{"compound": "Ge₃Si₂Sn", "space_group": "Pmn2₁", "system": "(100) slab, 6.2 Å film, hydrogen-capped", "method": "HSE06@PBE", "electron affinity χ [eV]": 3.00}
{"compound": "GaInSb₂", "space_group": "P3m1", "system": "(112̄0) slab, 6.7 Å film", "method": "PBEsol", "electron affinity χ [eV]": 4.45}
{"compound": "CdO₃Sn₂", "space_group": "C2/m", "system": "(100) slab, 13.7 Å film", "method": "vdW-DF-C09", "electron affinity χ [eV]": 2.93}
{"compound": "beta-Ga2O3", "space_group": "C2/m", "system": "(100) surface, 5.9 Å film", "method": "PBE+D3(BJ)", "electron affinity χ [eV]": 4.57, "experimental value": "electron affinity 4 eV (single crystal, (100) face, photoemission spectroscopy)"}
{"compound": "alpha-magnesium chloride", "space_group": "R3̄m", "system": "2D sheet, 3 layers", "method": "HSE06@PBE", "electron affinity χ [eV]": 1.91}
{"compound": "zinc blende aluminum arsenide", "space_group": "F4̄3m", "system": "(110) slab, 10.0 Å film", "method": "PBE+D3", "electron affinity χ [eV]": 4.46, "experimental value": "AlAs (zincblende, F-43m): electron affinity 3.5 eV (298 K)"}
{"compound": "PbSn₄Te₅", "space_group": "I4/mmm", "system": "(110) slab, 12.9 Å film", "method": "PBE", "electron affinity χ [eV]": 3.58}
{"compound": "In4GaAs2Sb3", "space_group": "R3m", "system": "(11-20) surface, 4.4 Å film", "method": "PBEsol", "electron affinity χ [eV]": 3.76}
{"compound": "K2NiF4-type barium orthoplumbate", "system": "(001) slab, 6.6 Å film", "method": "PBE0@PBE", "electron affinity χ [eV]": 1.81}
{"compound": "Cl₂P₂TiZr", "space_group": "Pm", "system": "2D sheet, 3 layers", "method": "rVV10", "remark": "doubtful", "electron affinity χ [eV]": 5.58}
{"compound": "rock salt lutetium nitride", "system": "(001) slab, 7.0 Å film", "method": "TPSS", "electron affinity χ [eV]": 2.83}
{"compound": "BInPSb", "space_group": "P3m1", "system": "(112̄0) slab, 7.8 Å film", "method": "PBE0@PBE", "electron affinity χ [eV]": 3.37}
{"compound": "SSb₂SeTe", "space_group": "P2₁/m", "system": "2D sheet, 2 layers", "method": "HSE06", "electron affinity χ [eV]": 4.45}
{"compound": "HfPtS₄", "space_group": "P2/m", "system": "2D sheet, 2 layers", "method": "HSE06", "remark": "doubtful: the cells may differ in a second way, such as a distortion that only some of them made, so their differences needn't come from the stated change", "electron affinity χ [eV]": 4.91}
{"compound": "GeSb₂Te₄ (GST124)", "space_group": "R3m", "system": "2D sheet, 1 layer", "method": "rev-vdW-DF2", "remark": "doubtful", "electron affinity χ [eV]": 4.37}
{"compound": "galena (lead sulfide)", "system": "(001) slab, 14.9 Å film", "method": "PBE", "electron affinity χ [eV]": 3.46, "experimental value": "PbS (Fm-3m): electron affinity 4.6 eV (300 K)"}
{"compound": "GeSi4", "space_group": "C2/m", "system": "(100) surface, 16.9 Å film, hydrogen-capped", "method": "HSE06@PBE", "electron affinity χ [eV]": 3.50}
{"compound": "MgCd3S2Se2", "space_group": "Cm", "system": "(010) surface, 10.5 Å film", "method": "PBEsol", "electron affinity χ [eV]": 4.25}
{"compound": "rock salt tin telluride", "system": "(001) slab, 9.4 Å film", "method": "PBEsol", "electron affinity χ [eV]": 3.93, "experimental value": "SnTe (cubic, Fm-3m): electron affinity 4.5 eV (298 K)"}
{"compound": "NaYS₂ (sodium yttrium sulfide)", "space_group": "R3̄m", "system": "(112̄0) slab, 7.9 Å film", "method": "rSCAN", "electron affinity χ [eV]": 2.45}
{"compound": "SnPbSTe", "space_group": "Cm", "system": "(010) surface, 8.8 Å film", "method": "HSE06", "electron affinity χ [eV]": 3.42}
{"compound": "S₄SnZr", "space_group": "C2/m", "system": "2D sheet, 2 layers", "method": "PBE+D3(BJ)", "electron affinity χ [eV]": 6.25}
{"compound": "AlAs₃GaIn", "space_group": "Cm", "system": "(010) slab, 4.2 Å film", "method": "PBE+D3", "electron affinity χ [eV]": 3.40}
{"compound": "La₂S₅Sn", "space_group": "Pbam", "system": "(100) slab, 7.9 Å film", "method": "PBE", "electron affinity χ [eV]": 5.24}
{"compound": "marcasite-type iron diselenide", "space_group": "Pnnm", "system": "(010) slab, 11.6 Å film", "method": "r2SCAN+rVV10", "remark": "doubtful", "electron affinity χ [eV]": 4.94}
{"compound": "CdHgSSe", "space_group": "R3m", "system": "(112̄0) slab, 4.2 Å film", "method": "LDA", "electron affinity χ [eV]": 4.37}
{"compound": "AlGa₃In₂N₆", "space_group": "P31m", "system": "(101̄0) slab, 9.9 Å film", "method": "PBEsol", "electron affinity χ [eV]": 4.24}
{"compound": "Al₂AsP", "space_group": "R3m", "system": "(112̄0) slab, 15.8 Å film", "method": "RPBE", "electron affinity χ [eV]": 4.30}
{"compound": "orthorhombic CKNS", "system": "(010) slab, 9.9 Å film", "method": "PBE", "electron affinity χ [eV]": 1.68}
{"compound": "GaInSTe", "system": "2D sheet", "method": "LDA", "remark": "doubtful", "electron affinity χ [eV]": 4.19}
{"compound": "Al₂CS", "space_group": "R3m", "system": "(112̄0) slab, 5.2 Å film", "method": "r²SCAN", "electron affinity χ [eV]": 4.14}
{"compound": "CsCdBr₃ (cesium cadmium bromide)", "space_group": "P6₃/mmc", "system": "(101̄0) slab, 6.8 Å film", "method": "TPSS", "electron affinity χ [eV]": 2.41}